Calculated properties

Compound  Symmetry  Case  measured  Theory  Remark  Result
HfZrV<sub>2</sub>Si<sub>4</sub>  Pmm2  under 5 GPa pressure  -  r2SCAN meta-GGA  -  density of states within about 0.2 eV of the Fermi level 0.427 states/eV per atom
GeSnTe4  -  sheet  -  WC  doubtful  density of states within about 0.2 eV of the Fermi level 0.570 states/eV per atom
Zr<sub>3</sub>Fe<sub>4</sub>Sb<sub>2</sub>  P-62m  -  -  LAK  -  density of states within about 0.2 eV of the Fermi level 0.739 states/eV per atom
TaVO<sub>5</sub>  C2/m  -  -  GGA-PBE  -  formation energy -2.49 eV/atom
MgZn2O3  P3m1  -  -  r2SCAN meta-GGA  -  lattice constant a 3.253 Å; lattice constant c 15.52 Å; density 4.742 g/cm³; mean distance to the nearest neighbour 1.972 Å
CaMoO<sub>3</sub>  Cmcm  -1.5% equibiaxial strain in (001)  unstrained CaMoO3 (Pnma): volume 11.84 Å³/atom (diffraction)  PET-OMat-S (machine-learned potential)  doubtful: it relaxed to a cell whose proportions differ from the given one's by over 8%  volume 12.0 Å³/atom
ordered CoGe<sub>0.5</sub>Si<sub>0.5</sub>  P2<sub>1</sub>  -  -  GGA-PBEsol  -  density 8.078 g/cm³; mean distance to the nearest neighbour 2.321 Å; lattice constant a 4.475 Å; lattice constant b 4.476 Å; lattice constant c 4.486 Å; β of the conventional cell 90.54 °
Cd<sub>2</sub>HgTe<sub>3</sub>  I-4m2  -  -  r2SCAN meta-GGA  -  theoretical band gap 0.54 eV
ordered Hf<sub>0.8</sub>Ti<sub>0.2</sub>C  Immm  -0.8% equibiaxial strain in (100)  -  MACE-MPA-0 (machine-learned potential)  -  energy relative to the unstrained cell 2.928 meV/atom; mean in-plane stress, positive in tension -4.856 GPa
Sr<sub>2</sub>MgReS<sub>6</sub>  Fm-3m  -  -  r2SCAN meta-GGA  -  theoretical band gap 0.00 eV
titanium aluminide (TiAl)  P-6m2  +1% equibiaxial strain in (0001)  -  PET-OMat-S (machine-learned potential)  -  lowest optical phonon at the zone centre (negative if imaginary) 180.2 cm⁻¹
Mn<sub>9</sub>B<sub>2</sub>Ge<sub>4</sub>  I-42m  -  -  GGA-PBE  -  lattice constant a 9.040 Å; lattice constant c 4.327 Å
zinc blende indium phosphide  -  -1.2% equibiaxial strain in (110)  -  vdW-DF-cx  -  energy relative to the unstrained cell 2.893 meV/atom; mean in-plane stress, positive in tension -1.497 GPa
TaPtSe<sub>2</sub>Te<sub>2</sub>  P2/m  -  -  PBE+D3(BJ)  -  volume 24.5 Å³/atom
Al2RuFeO6  R3  +0.75% biaxial strain in the (0001) plane  -  GGA-PBEsol  doubtful  density of states within about 0.2 eV of the Fermi level 0.756 states/eV per atom; spin polarisation near the Fermi level -6.02 %; largest spin moment on one atom 3.465 μB; energy relative to the unstrained cell 1.123 meV/atom; mean in-plane stress, positive in tension 2.907 GPa
cesium sodium yttrium chloride (Cs<sub>2</sub>NaYCl<sub>6</sub>)  I4/mmm  -  Cs2NaYCl6 (Fm-3m): volume 30.97 Å³/atom (diffraction)  GGA-PBEsol  -  volume 30.2 Å³/atom